Calculated properties

Si7Ge6Sn (Cm), neutral H_i, 42-atom cell; HSE06 hybrid DFT (remark: doubtful: the step to a band edge, which was taken from another method's bands, may not hold here); theoretical gap between filled and empty levels 0.000 eV
Ba2CuO3, (001) film, about 13 Å thick (on the ordered crystal's own axes), with Ca for the outermost Ba; DFT (PBEsol); mean distance to the nearest neighbour 2.126 Å; height between the outermost atoms 10.17 Å; distance from a replaced site to the nearest atom of the rest of the film 2.425 Å
Na3Li3Sb2 (P3m1), (11-20) surface, 7.6 Å film; HSE06@PBE; theoretical smallest direct gap 1.234 eV
beta-InSe, freestanding sheet, 2 layers; revTPSS; electron affinity 4.5 eV [measured: InSe (layered, R3m): electron affinity = 4.45 eV (few layers)]
Sn4Ge3Si5 (Cm), neutral V_Ge (next to 3 Si and 1 Sn), 36-atom cell, from the pure elements; DFT (PBEsol); defect formation energy 1.5 eV
InSbSeTe2 (R3m); HSE03; theoretical band gap 0.4 eV
ordered Sn0.5Ge0.25Si0.25(010) (Cm), 8.3 Å film; DFT (PBEsol) (remark: doubtful); density of states within about 0.2 eV of the Fermi level 0.499 states/eV per atom
MgScAlO4 (R3m), neutral Al_Sc, 28-atom cell, from the pure elements; DFT (PBEsol); defect formation energy 2.1 eV
Ba2FeTaO6 (P4/mmm), N substituting for O (next to 1 Fe and 1 Ta), 16.7% N; DFT (PBEsol); density of states within about 0.4 eV of the Fermi level 0.197 states/eV per atom; spin polarisation near the Fermi level -42.91 %; net spin moment of the cell 3.27 μB; largest spin moment on one atom 2.616 μB
Na4GeO3 (Cc); DFT (PBEsol); hole mass (harmonic mean over directions) 1.766 m_e
ordered Sc0.5In0.5N (Pmn21), S_N (next to 1 In and 3 Sc), 1 in 16; AM05; theoretical widest gap near the Fermi level 1.547 eV; theoretical gap between filled and empty levels 0.000 eV
HfTiSi2C4 (P3m1), Ga_Si (site 1 of 2), 1 in 8; DFT (PBEsol); lattice constant a 3.248 Å; lattice constant c 10.88 Å; mean distance from the doped site to its 4 nearest neighbours 2.065 Å; change in volume per atom 1.139 %
Ga2NAs (P-4m2), neutral Ga_As, 32-atom cell; DFT (PBEsol) (remark: doubtful: the moment doesn't fit the electron count, so bands are partly filled on this k-mesh); theoretical gap between filled and empty levels 0.000 eV
Ta2VSi6 (C222), (001) surface, 6.5 Å film; DFT (PBEsol); work function 4.1 eV
RhAl, (110) thin film, about 8 Å thick, with Fe for the outermost Al; PW91; theoretical band gap 0.0 eV
GaS, sheet; DFT (PBEsol); electron affinity 3.8 eV
InGaAlN3 (Cm), Zr_In (site 2 of 2), 1 in 6; MACE-MPA-0+D3(BJ) (machine-learned potential); substitution energy -2.7 eV
Mg2H2O3 (P-3m1), neutral V_H, 28-atom cell, from the pure elements; rev-vdW-DF2; defect formation energy 2.7 eV
CdZn4S4Te(010) (R3m), 6.0 Å film; DFT (PBE); ionization potential 5.6 eV
YSc3InN5(110) (I4mm), 6.9 Å film; DFT-LDA; ionization potential 3.8 eV
BiSbSeTe2 (P21/m), freestanding sheet, 2 layers; PBE+D3(BJ); electron affinity 4.4 eV
Ba3Zr2SnO9 (Cmmm); rigid-ion Morse (force field); volume 15 Å³ per atom
A15 V3Si (Pm-3n); SCAN; density of states within about 0.4 eV of the Fermi level 1.188 states/eV per atom
KBiS2, (11-20) thin film, about 10 Å thick, with Rb for the outermost K; HSE06@PBE; theoretical band gap 1.9 eV
Nb2C(11-20) (P-3m1), 4.7 Å film; DFT (PBEsol); work function 3.6 eV
HfSiO4 (Cmmm); DFT (PBE); energy of formation -2.9 eV per atom [measured: HfSiO4 (I41/amd): formation enthalpy = -2050 kJ/mol (powder, 298 K, drop solution calorimetry)]
InTe, freestanding sheet; DFT (PBE); lattice constant a 4.362 Å; mean distance to the nearest neighbour 2.844 Å; height between the outermost atoms 5.586 Å; mean distance from Te to its 3 nearest neighbours 2.875 Å
LaMnSi2 (Cmcm); LAK; density of states within about 0.4 eV of the Fermi level 0.454 states/eV per atom; spin polarisation near the Fermi level 3.72 %; largest spin moment on one atom 2.438 μB [measured: ordered moment = 2.07 μB (for Mn, 2 K, neutron powder diffraction)]
Rb2CdI2Cl2 (I4/mmm); PET-MAD-S 1.6 (machine-learned potential); volume 36 Å³ per atom
ScAsSeTe2, freestanding sheet; WC (remark: doubtful); electron affinity 5.1 eV
BaCoNiAs2 (I-4m2); DFT (PBEsol); energy of formation -0.6 eV per atom
TaAsP (C2/m), (100) surface, 11.9 Å film; DFT (PBEsol); surface energy 1.8 J/m²